TiZn2O4 (Imma) by HSE06 hybrid DFT => volume per atom 10.8 Å^3/atom; vs experiment: TiZn2O4 (P4322): volume 10.81 Å³/atom (diffraction)